Formula; Space group; Case; Theory; Remark; Result; experiment
galena (PbS); Fm-3m; -; PET-OMAD-S (machine-learned potential); without LO-TO splitting; maximum zone-center phonon frequency (no LO-TO splitting) 71 cm⁻¹; highest zone-centre phonon = 65 cm⁻¹ (at 300 K)
CaIn2Se4; I-42m; -; HSE06@PBE; -; calculated Eg (direct) 1.886 eV; -
ZrVN2; R-3m; -; r2SCAN; -; enthalpy of formation -1.52 eV atom⁻¹; -
fcc Ru; -; -; PBEsol; -; V/N 13.4 Å³ per atom; Ru (P63/mmc): volume = 13.57 Å³/atom (diffraction)
W2MoS6; P3m1; -3% biaxial strain in the (0001) plane; PET-MAD-S 1.6+D3(BJ) (machine-learned potential); -; V/N 17.0 Å³ per atom; -
Ni2InAl; P4/mmm; -; MACE-MPA-0 (machine-learned potential); -; enthalpy of formation -0.29 eV atom⁻¹; -
Pb2SnTiO6; Fm-3m; -2.25% biaxial strain in (001), no Poisson relaxation; PBEsol+U; -; average electron effective mass 0.26 m0; -
ThRu2Sn2; I4/mmm; lattice fixed to that of ThRu2Ge2; MS2; -; D(E) averaged from about 0.2 eV below to about 0.2 eV above EF 0.426 states/eV per atom; -
KTaO3; Pm-3m; under biaxial strain of -2% in the (001) plane; PBEsol; -; "density 7.269 g/cm^3; ⟨dNN⟩ 2.125 Å; minimum first-shell coordination distance d_min of K 2.762 Å; maximum first-shell bond length around potassium 2.800 Å; strain perpendicular to the (001) plane 0.727 %"; unstrained KTaO3 (cubic, Pm-3m): density = 7.015 g/cm³ (single crystal)
InYO3; P3m1; lattice fixed to that of LaYO3; PBEsol; -; "⟨dNN⟩ 2.290 Å; In-site bond length averaged over the 7 nearest neighbours 2.454 Å"; -
RuNiSi4; P4/mmm; -; AM05; -; D(E) averaged from about 0.2 eV below to about 0.2 eV above EF 0.344 states/eV per atom; -
Mg4CdO5; I4/m; -; PBE; -; "density 4.569 g/cm^3; ⟨dNN⟩ 2.095 Å; lattice parameter a 6.926 Å; lattice parameter c 4.388 Å; Cd-site bond length averaged over the 6 nearest neighbours 2.285 Å"; -